Simulation summary

## rhombohedral BaTiO3 [R3m], +1.5% uniaxial strain along [11-20]
r2SCAN results
remark: without LO-TO splitting
highest phonon wavenumber at q = 0 (without LO–TO splitting): 550 1/cm
observed: unstrained BaTiO3 (R3m): highest zone-centre phonon 522 cm⁻¹ (single crystal, Raman scattering)